Task: estimate the PBEsol result for orthorhombic Ga$_{2}$HfO$_{5}$ (Cmcm, No. 63).
Answer: median optical excitation energy 9.175 eV

Q: What does HSE06+D3 give for monoclinic C$_{5}$FeO$_{5}$ (C2/c, No. 15) (+2% biaxial strain in (001), no Poisson relaxation)?
A: The ⟨d$_{NN}$⟩ is 1.203 Å, the minimum first-shell distance around Fe is 1.785 Å and the distance from iron to the furthest atom in its first coordination sphere is 1.800 Å.

Task: estimate the r2SCAN+D3(BJ)-ATM result for monoclinic Zr$_{4}$Pd$_{3}$Au (Pm, No. 6).
Answer: formation enthalpy -0.6 eV atom⁻¹

Task: estimate the vdW-DF-C09 result for orthorhombic Mg$_{2}$LiCd$_{3}$Cu$_{2}$ (C222, No. 21).
Answer: atomic volume 17 A^3/atom

Task: estimate the TASK result for orthorhombic PNS$_{2}$Cl$_{6}$ (Immm, No. 71).
Answer: calculated minimum direct energy gap 2.256 eV

Task: estimate the PET-OMat-S (machine-learned potential) result for rhombohedral SnSi$_{7}$C$_{2}$Ge$_{6}$ (R3m, No. 160) (under biaxial strain of -1.6% in the (0001) plane).
Answer: strain-induced change in total energy 5.878 meV atom⁻¹ and avg. in-plane stress (+ = tension) -3.043 GPa

Task: estimate the r2SCAN result for W2Fe6SiGe3 (I4mm) (-2.4% biaxial strain in the (001) plane).
Answer: strain along the (001) plane normal 2.239 %

Task: estimate the SevenNet-l3i5 (machine-learned potential) result for CsCl-type RhGa.
Answer: atomic volume 14 A^3/atom
In experiments on it, the volume is 13.55 Å³/atom (diffraction).

Q: What does MACE-MPA-0 (machine-learned potential) give for hexagonal Pd$_{5}$Pt (P$\bar{6}$2m, No. 189)?
A: The wavenumber of the lowest-lying optical phonon at the Brillouin zone centre (negative if imaginary) is 62.39 1/cm.

Q: What does rigid-ion Morse (force field) give for orthorhombic CaZrO$_{3}$ (Pnma, No. 62) (under biaxial strain of +0.8% in the (010) plane)?
A: The strain-induced change in total energy is 2.082 meV atom⁻¹ and the avg. in-plane stress (+ = tension) is 3.177 GPa.

Task: estimate the r2SCAN result for anticotunnite Mg$_{2}$Si (uniaxially strained by +1.6% along [001], zero transverse strain).
Answer: ⟨d$_{NN}$⟩ 2.711 Å, minimum first-shell distance around Si 2.660 Å and distance from silicon to the furthest atom in its first coordination sphere 3.092 Å

Q: What does PBEsol give for tetragonal Al$_{5}$As$_{4}$P (I$\bar{4}$, No. 82)?
A: The incompressibility is 75 GPa.

Task: estimate the vdW-DF-C09 result for cubic Ba$_{2}$GaSbO$_{6}$ (Fm$\bar{3}$m, No. 225).
Answer: formation enthalpy -2.5 eV atom⁻¹

Q: What does PBE0 give for NaBiTi2O6 (P4mm)?
A: The calculated E$_{g}$ is 4.5 eV.
In the lab, NaBiTi2O6 (alloy, R3c) shows a band gap of 3.26 eV (diffuse reflectance).

Task: estimate the r2SCAN result for UTi2 (Fd-3m).
Answer: density of electronic states g(E) within roughly 0.2 eV on either side of the Fermi level 1.875 states/eV per atom, G$_{VRH}$ 31.29 GPa, isotropic Young's modulus in the Voigt–Reuss–Hill (VRH) scheme 85.23 GPa, Hill-averaged Poisson ratio 0.362, longitudinal acoustic velocity (polycrystalline average) 3.801 km/s and speed of sound (shear waves, polycrystal) 1.768 km/s

Q: What does r2SCAN give for K2FeRuO6 (R3m) (-1.5% uniaxial strain along [0001], other dimensions held)?
A: The ⟨d$_{NN}$⟩ is 2.063 Å, the minimum first-shell distance around Fe is 1.876 Å and the distance from iron to the furthest atom in its first coordination sphere is 1.878 Å.

Q: What does PET-OMAD-S (machine-learned potential) give for monoclinic Pb$_{3}$ZrTiSnO$_{9}$ (Cm, No. 8) (under biaxial strain of -1% in the (010) plane)?
A: The atomic volume is 13 A^3/atom.

Q: What does HSE06+BSE give for monoclinic C$_{4}$H$_{10}$N$_{4}$S$_{2}$ (P2$_{1}$/c, No. 14)?
A: The lowest direct exciton binding energy is 2.083 eV, the photon energy of the first optically allowed exciton resonance is 4.139 eV and the index of refraction at 589 nm (excitons included) is 1.889.

Task: estimate the PBEsol result for monoclinic NaSr$_{2}$Fe$_{2}$N$_{3}$ (C2/c, No. 15) (uniaxially strained by -4.5% along [100], zero transverse strain) (remark: doubtful: the gap is so narrow that the bands may be inverted).
Answer: direction-averaged hole mass m$_{h}$ (harmonic mean) 0.877 mₑ

Task: estimate the PBEsol result for hexagonal CuCNSe (P6$_{3}$mc, No. 186) (cell parameters taken from CuCNS).
Answer: calculated E$_{g}$ 1.5 eV

Task: estimate the revTPSS result for Zr2HfPdSi4 (Pm) (+2.4% uniaxial strain along [100]).
Answer: calculated E$_{g}$ 0.0 eV

Q: What does PBEsol give for orthorhombic Ge$_{2}$N$_{2}$O (Cmc2$_{1}$, No. 36) (+3.38% shear deformation between [100] and [010])?
A: The direction-averaged hole mass m$_{h}$ (harmonic mean) is 1.478 mₑ, the strain-induced change in total energy is 2.030 meV atom⁻¹ and the shear stress σ$_{s}$ is 1.372 GPa.

Task: estimate the SCAN+rVV10 result for Mg4Ni3In (P4/mmm).
Answer: density of electronic states g(E) within roughly 0.2 eV on either side of the Fermi level 0.451 states/eV per atom

Q: What does r2SCAN give for tetragonal SrCaPd$_{8}$Sn$_{4}$ (I422, No. 97)?
A: The density of electronic states g(E) within roughly 0.4 eV on either side of the Fermi level is 0.392 states/eV per atom.

Task: estimate the r2SCAN result for monoclinic YInAl$_{2}$N$_{4}$ (C2/m, No. 12) (remark: doubtful: two programs disagree under PBEsol).
Answer: direction-averaged hole mass m$_{h}$ (harmonic mean) 1.002 mₑ

Q: What does PBEsol give for cubic LaAlO$_{3}$ (Pm$\bar{3}$m, No. 221)?
A: The E$_{onset}$ (α = 10 μm⁻¹) is 4.670 eV, the reflectance (589 nm) is 15.23 %, the refractive index at 589 nm is 2.280, the k at 589 nm is 0.000, the refractive index at 193 nm is 2.499 and the k at 193 nm is 0.595.
As measured, LaAlO3 (R-3c) has a refractive index of 2 (single crystal, at 611 nm).

Task: estimate the PBEsol result for monoclinic Sr$_{3}$N$_{2}$ (C2/m, No. 12) (+1.5% axial strain in the [100] direction).
Answer: atomic volume 21 A^3/atom

Q: What does r2SCAN give for tetragonal SrPtGe$_{3}$ (I4mm, No. 107)?
A: The calculated E$_{g}$ is 0.0 eV.
As measured, it has a band gap of 0 eV (BaNiSn3 type, a metal, no gap).

Task: estimate the r2SCAN+D3(BJ) result for monoclinic In$_{3}$Ga$_{3}$AsP$_{5}$ (Pm, No. 6) (remark: doubtful).
Answer: conduction-band effective mass 0.30 mₑ

Task: estimate the r2SCAN result for orthorhombic CoNiPd4 (Amm2, No. 38) (lattice fixed to that of IrNiPd4).
Answer: net spin moment 0.7 μB/atom

Q: What does LDA give for orthorhombic Ag$_{3}$CuRu$_{2}$ (Amm2, No. 38) (under biaxial strain of -0.75% in the (001) plane)?
A: The net spin moment is 0.0 μB/atom.

Task: estimate the r2SCAN result for Pt2Ni2AgRu3 (P1) (remark: doubtful).
Answer: energy relative to the I4mm ordering -44.87 meV atom⁻¹